DFT results

Formula  Space group  Case  Theory  Remark  Result  experiment
Al4AsSb3  P-43m  -  GGA-PBEsol  -  mean atomic volume 27 Å³ per atom  -
CoNiSi4  C2/m  -3.6% uniaxial strain along [100]  GFN1-xTB (tight binding)  -  mean atomic volume 14 Å³ per atom  -
monoclinic In1 Te1  C2/m  -  PBE0@PBE  doubtful: the step to a band edge, which was taken from another method's bands, may not hold here  calculated band gap Eg 1.0 eV  In1 Te1 (tetragonal TlSe-type, I4/mcm): band gap = 0.4 eV (77 K, scanning tunnelling spectroscopy)
CsInMo2O8  P-3m1  -  GGA-PBEsol  -  static dielectric constant 6  -
SrPbHf2O6  P4/mmm  on the lattice of SrPbTi2O6  r2SCAN meta-GGA  -  avg. NN distance rNN 2.118 Å; average Hf-site bond length (6 nearest neighbors) 1.961 Å  -
ceria (CeO2)  Fm-3m  -  GGA-PBE  -  static dielectric constant 32  static permittivity = 26 (bulk)
orthorhombic Ge1 Hf1 O4  Cmmm  -  DFT-LDA  -  calculated minimum direct band gap 1.540 eV  -
Hg4S3Se  P3m1  -  PBE+D3(BJ)  doubtful: it includes the strain energy of another functional's geometry  ΔHf -0.2 eV atom⁻¹  -
hexagonal Mo1 S4 W1  P-6m2  -  rev-vdW-DF2  -  mean atomic volume 18 Å³ per atom  -
wurtzite MgO  -  in the unit cell of ZnO  GGA-PBEsol  -  electron effective mass m* 0.34 m₀  -
D0a Cu3Al  -  (001) plane strained biaxially by -3%  GGA-PBEsol  -  mean atomic volume 12 Å³ per atom  -
orthorhombic Ag2 In1 Sb1  Pmma  -  MACE-MPA-0 (machine-learned potential)  without LO-TO splitting  maximum zone-center phonon frequency (no LO-TO splitting) 165 cm⁻¹  -